Computed values

compound	space group	case	theory	remark	result	measured
Sn₂CuAu(112̄0) surface	P6̄m2	4.2 Å slab	PET-OMat-S (machine-learned potential)	-	surface energy per unit area 0.6 J/m^2	-
ordered In₀.₂₅Al₀.₇₅As(010) surface	Cm	10.2 Å slab	DFT (PBEsol)	-	conduction band minimum below the vacuum level 4.5 eV	-
ordered Hf₀.₅Ti₀.₅O₂	P2₁2₁2	-	DFT (PBEsol)	-	enthalpy of formation -3.4 eV atom⁻¹	HfTiO4 (orthorhombic alpha-PbO2 type, disordered, Pbcn): formation enthalpy = -2034 kJ/mol, or -3.513 eV/atom (powder, 298 K, oxide-melt solution calorimetry with tabulated oxide enthalpies)
AlIn₅N₆	P3m1	Al(In)× (site 2 of 5), cell size N_atoms = 36	PBEsol0	-	calculated largest spacing between adjacent energy levels near the Fermi level 1.873 eV; calculated HOMO-LUMO energy gap ΔEHL 1.873 eV	-
ZrSn3S8	P2/m	sheet, 2 layers	PBE+D3(BJ)	-	average nearest-neighbor distance ⟨dNN⟩ 2.567 Å; height difference Δz between the highest and lowest atoms 8.841 Å; mean interlayer spacing ⟨d⟩ 5.820 Å	-
Sn3GeO8	Immm	Ga substituting for Sn (site 2 of 2), 1 in 6	HSE06+D3(BJ)	-	calculated largest spacing between adjacent energy levels near the Fermi level 2.514 eV; calculated HOMO-LUMO energy gap ΔEHL 0.000 eV; maximum atom-resolved spin moment 0.150 Bohr magnetons	-
ordered Ga₀.₈Al₀.₂As	Cm	Ga(As)× (site 1 of 5), 30-atom supercell, referenced to the pure elements	DFT (PBE)	doubtful: it includes the strain energy of another functional's geometry	formation energy E_f 2.1 eV	-
ZrMoP2	Imm2	-	WC	-	N(E) within ~0.2 eV of EF 0.292 states/eV per atom; average vF 2.637 10⁵ m/s	-